Computed values

crystal  space group  system  method  result  measured
RuAu  P4/nmm  -  PBEsol+DMFT  maximum dynamically screened moment of a d shell in the paramagnetic state 0.183 μ_B; highest instantaneous on-site magnetic moment of the d electrons 1.598 μ_B; quasiparticle mass enhancement 1/Z 1.210  -
TaNO  C2/m  -4.5% uniaxial strain along [001]  DFT (PBEsol)  average volume per atom 13.1 Å3/atom  unstrained TaNO (C2/m): volume 13.51 Å³/atom (diffraction)
Sn₃NiBa  No. 107  +2% biaxial strain in the (001) plane, other dimensions held  vdW-DF-cx  density of electronic states g(E) within roughly 0.2 eV on either side of the Fermi level 0.401 states/eV per atom; strain energy per atom 9.113 meV/atom; half-trace of the in-plane stress tensor (compression negative) 2.697 GPa  -
TiNb₃CN₃  No. 99  -  DFT (PBEsol)  formation energy from the elements -1.21 eV atom⁻¹  -
TiSe2  R3m  -  r2SCAN+D3(BJ)  lowest q = 0 optical phonon frequency ν_opt (minus sign if imaginary) 87.28 1/cm  -
WNbSiGe  Pmm2  -  DFT (PBEsol)  density of electronic states g(E) within roughly 0.2 eV on either side of the Fermi level 0.519 states/eV per atom; Voigt–Reuss–Hill shear modulus 56.10 GPa; Hill-averaged Young's modulus 153.2 GPa; VRH Poisson's ratio 0.366; isotropic aggregate VP 5.147 km/s; polycrystalline transverse sound velocity 2.368 km/s  -
NiPt  No. 166  -  PBEsol+DMFT  maximum dynamically screened moment of a d shell in the paramagnetic state 0.520 μ_B; highest instantaneous on-site magnetic moment of the d electrons 1.056 μ_B; quasiparticle mass enhancement 1/Z 2.355  -
MgH2CdO2Cl2  P3m1  -  WC  formation energy from the elements -1.65 eV atom⁻¹  -
Y₂MgSiO₆  No. 148  -  MGGAC  CBM effective mass 1.32 m_e  -
B₂CSe  No. 122  on the lattice of B2CS  DFT (PBEsol)  calculated electronic band gap 0.51 eV  -
AuIn2  Fm-3m  +0.8% uniaxial strain along [111]  DFT (r2SCAN)  density of electronic states g(E) within roughly 0.2 eV on either side of the Fermi level 0.332 states/eV per atom; average electron speed at the Fermi level 12.06 10⁵ m/s; strain energy per atom 0.065 meV/atom; uniaxial stress (+ tensile, − compressive) 0.281 GPa  -
ZnTi₄C₂Sb  No. 187  -  DFT (r2SCAN)  calculated density 5.843 g/cm3; ⟨dNN⟩ 2.316 Å; a-axis lattice constant 3.139 Å; c-axis lattice parameter 13.40 Å; average distance from the Zn site to its 12 nearest neighbors 2.996 Å  -
ScYC  No. 10  -  DFT (r2SCAN)  formation energy from the elements -0.53 eV atom⁻¹  -
InZr₂B₂  No. 65  -  hybrid DFT (HSE06)  calculated electronic band gap 0.00 eV  -
BaSbH  No. 160  -  PET-MAD-S 1.6 (machine-learned potential)  Voigt–Reuss–Hill shear modulus 15.49 GPa; Hill-averaged Young's modulus 39.10 GPa; single-crystal elastic constant C11 47.26 GPa; single-crystal elastic constant C12 15.06 GPa; single-crystal elastic constant C13 21.16 GPa; single-crystal elastic constant C33 37.64 GPa  -
ZnMg₃Se₄  No. 121  -  hybrid DFT (HSE06)  calculated Eg^dir 3.294 eV  -